Simulation summary

Crystal; Symmetry; Case; Method; Result; measured
Cd5SeTe4; R3m, No. 160; in the Hg5SeTe4 lattice; HSE; calculated band gap 1.22 eV; unstrained Cd5SeTe4 (alloy, F-43m): band gap = 1.43 eV (photoluminescence)
AgGa3P2Se2; P-4m2; -; vdW-DF3-opt1; volume 22.4 Å³ per atom; -
LaCoP; I41md, No. 109; (001) plane strained biaxially by -1.6%; LDA; "density of states within about 0.2 eV of the Fermi level 0.950 states/eV per atom; energy relative to the unstrained cell 5.613 meV/atom; mean in-plane stress, positive in tension -3.294 GPa"; -
BTaO4; F-43m, No. 216; -; GGA-PBEsol; elastic Debye temperature 394.6 K; -